Computed values

NaSiSe2 (space group P-1), (001) surface
functional: r²SCAN+rVV10
surface energy: 0.3 J/m²

SnTa4O11 (space group P6_322)
functional: a learned potential, on a structure that the potential relaxed and DFT didn't
volume by a learned potential, on a structure that it relaxed and DFT didn't: 12.93 Å³ per atom
formation energy by a learned potential, on a structure that it relaxed and DFT didn't: -2.890 eV per atom
energy above rivals by a learned potential, on a structure that it relaxed and DFT didn't: 19 meV per atom

Mg2Be17 (space group R-3m)
functional: hybrid DFT (HSE06)
computed band gap: 0.0 eV

Ba2SrLa5Ga12 (space group Pmm2)
functional: r²SCAN+rVV10
net moment: 0.0 μB per atom

Sc2Fe3Al (space group P63/mmc)
functional: DFT (r2SCAN)
density: 5.15 g/cm³
energy above competing phases: 10 meV/atom
cohesive energy: 4.53 eV/atom
states at Fermi level: 0.67 per eV per atom

Pb3CuRu4O14 (space group R-3m)
functional: DFT (r2SCAN)
shear modulus: 94 GPa
Young's modulus: 235 GPa

Sn2Se3 (space group P2_1/m)
functional: r²SCAN+rVV10
shear modulus: 16 GPa
Young's modulus: 40 GPa

RbVF4 (space group P-62m)
functional: r²SCAN+U
energy of formation: -3.2 eV per atom

Cu3Ga3Si5P8S4 (space group I-4)
functional: derived from a search for surface states (r²SCAN)
share of the crystal's semilocal gap that the face keeps: 100 %

MoO3 (space group P6_3)
functional: r²SCAN+U
net moment: 0.0 μB per atom

Co5Ga2Ge2 (space group R-3m)
functional: DFT (r2SCAN)
density: 8.53 g/cm³
cohesive energy: 4.15 eV/atom
states at Fermi level: 0.531 per eV per atom

La4Sb2O (112) surface (space group I4/mmm)
functional: RPBE
adsorption energy of whole N2 in RPBE: -1.52 eV

Cs3TlCl4 (space group P4/mmm)
functional: r²SCAN+rVV10
density: 4.78 g/cm³
energy above competing phases: 14 meV/atom
cohesive energy: 3.29 eV/atom

Ca3MgTe2Se2 (space group Pmm2)
functional: DFT (r2SCAN)
volume: 28 Å³ per atom

CaGd5Y2N8 (space group I4/mmm), (110) surface
functional: DFT (r2SCAN)
surface energy: 1.0 J/m²

Ti5Ge3 (space group P6_3/mcm)
functional: DFT (r2SCAN)
density: 5.92 g/cm³
energy above competing phases: -44 meV/atom
cohesive energy: 5.12 eV/atom
states at Fermi level: 0.55 per eV per atom

Ta4W18SbP (space group P4mm)
functional: DFT (PBEsol)
shear modulus: 137 GPa
Young's modulus: 350 GPa

InVI3 (space group Cmcm)
functional: r²SCAN+U
remark: the magnetic order is undecided
largest atomic moment: 2.72 μB
magnetisation: 0.00 T
lead of parallel spins over the best other order: 0.0 meV per magnetic atom

YSc3O6 (space group Ia-3)
functional: DFT (r2SCAN)
shear modulus: 79 GPa
Young's modulus: 207 GPa

Mg7NiO8 (space group P4/mmm), face: (0 0 1)
functional: a learned potential, on slabs that it relaxed and DFT didn't
mean surface energy of the equilibrium shape, from slabs that a learned potential relaxed and DFT didn't: 1.14 J/m²
share of the equilibrium shape on its main form of face, from slabs that a learned potential relaxed and DFT didn't: 66 %
flatness of the equilibrium shape, from slabs that a learned potential relaxed and DFT didn't: 1.03
elongation of the equilibrium shape, from slabs that a learned potential relaxed and DFT didn't: 1
sphericity of the equilibrium shape, from slabs that a learned potential relaxed and DFT didn't: 0.81
share of the equilibrium shape on {001}, from slabs that a learned potential relaxed and DFT didn't: 34 %

CaSi2O5 (space group P21/c)
functional: r²SCAN+rVV10
energy of formation: -3.2 eV per atom
measured: CaSi2O5 (P-1): formation enthalpy = -2483 kJ/mol (by high-temperature oxide melt calorimetry)

CuGa2AsTe2 (101) surface (space group I-4m2)
functional: r²SCAN+rVV10
remark: may be polar
surface energy: 0.7 J/m²

Ho3Er3Ta4B20 (space group Cmmm)
functional: r²SCAN+rVV10
remark: 4f moments left out
net moment: 0.0 μB per atom

Sr3W2O9 (space group C2/c)
functional: derived from a search for surface states (r²SCAN)
remark: may differ on a face or cut of like energy
share of the crystal's semilocal gap that the face keeps: 100 %